First-principles data

| formula | space group | functional | result | experiment |
|---|---|---|---|---|
| Ga$_{4}$Pd$_{2}$NiSr | R$\bar{3}$m | r2SCAN meta-GGA | Re(ε) at 633 nm -1.5; imaginary part of the relative permittivity at 633 nm 11 | - |
| MnCuSb2 | P-3m1 | r2SCAN meta-GGA | Re(ε) at 633 nm -14; imaginary part of the relative permittivity at 633 nm 27 | - |
| nisbite (nickel diantimonide) | - | r2SCAN meta-GGA | Sb quadrupolar coupling constant C$_{Q}$ (absolute value) 144 MHz; highest nuclear quadrupole resonance frequency of antimony 43.2 MHz | - |
| FeSr$_{2}$O$_{3}$I | P4/nmm | HSE06 hybrid DFT | calculated minimum direct band gap 3.35 eV; calculated band-gap energy (incl. SOC) 3.01 eV | - |
| H$_{3}$S$_{2}$ | P1 | r2SCAN + SOC | spin splitting of the valence band 23 meV; conduction-band spin splitting 0.00 meV | - |
| tysonite lanthanum(III) fluoride | P$\bar{3}$c1 | r2SCAN meta-GGA | C11 180 GPa; C12 89.5 GPa; C13 63.2 GPa; C33 224 GPa; C44 32.3 GPa; C14 -1.9 GPa | C11 180 GPa (single crystal, 298 K), C12 88 GPa (Brillouin scattering), C13 59 GPa (Brillouin scattering), C33 222 GPa (Brillouin scattering), C44 34 GPa (single crystal, 298 K) |
| NiCuAg$_{2}$O$_{4}$ | P2/m | r2SCAN+U | calculated band gap 0.00 eV | - |
| Cr$_{8}$ZnAg$_{3}$Se$_{16}$ | R3m | r2SCAN meta-GGA | EFG V$_{zz}$ (Zn) 0.14 ×10²¹ V/m²; electric field gradient asymmetry η at the zinc nucleus 0.00; Zn quadrupolar coupling constant C$_{Q}$ (absolute value) 0.423 MHz; highest nuclear quadrupole resonance frequency of zinc 0.127 MHz | - |
| AuPdLa$_{2}$ | Amm2 | r2SCAN meta-GGA | reflectivity (450 nm) 40 %; reflectivity (550 nm) 48 %; reflectivity (633 nm) 50 %; reflectivity (650 nm) 51 % | - |
| Cu$_{2}$Mg$_{3}$ | P4/mbm | r2SCAN meta-GGA | V/N 16.9 Å^3/atom | - |
| Zn$_{3}$Pt$_{5}$La$_{2}$ | Ibam | r2SCAN meta-GGA | interband contribution to ε$_{2}$ at 0.5 eV 59; interband contribution to ε$_{2}$ at 0.75 eV 52; interband contribution to ε$_{2}$ at 1 eV 45; interband contribution to ε$_{2}$ at 1.25 eV 30; interband contribution to ε$_{2}$ at 1.5 eV 27; interband contribution to ε$_{2}$ at 2 eV 21 | - |
| Pb2Se5 | P1 | r2SCAN+rVV10 | band gap pressure coefficient -18.7 meV/GPa; calculated ∂E$_{g}$/∂(ln V) 0.56 eV; calculated logarithmic volume derivative of the minimum direct bandgap 1.86 eV; incompressibility K 29.8 GPa | - |
| CuTl$_{2}$ICl$_{3}$ | Immm | r2SCAN+rVV10 | d$_{NN}$(Cu–Cl) 2.37 Å; d$_{NN}$(Cu–I) 2.68 Å; d$_{NN}$(Tl–Cl) 3.07 Å | - |
| Tm$_{3}$SmRb$_{4}$Se$_{8}$ | R$\bar{3}$m | r2SCAN+rVV10 shifted to the HSE06 gap | refractive index perpendicular to the c axis at 589 nm 2.46; c-axis refractive index at 589 nm 2.31 | - |
| Y2ScPt2In3 | Amm2 | r2SCAN meta-GGA | Re(ε) at 633 nm -5.6; imaginary part of the relative permittivity at 633 nm 19 | - |
| AuRbPSe$_{2}$S | C2/m | r2SCAN + SOC | spin splitting of the valence band 0.00 meV; spin-splitting parameter α of the valence band 0.00 eV Å; conduction-band spin splitting 0.00 meV; linear spin-splitting coefficient of the conduction band 0.00 eV Å | - |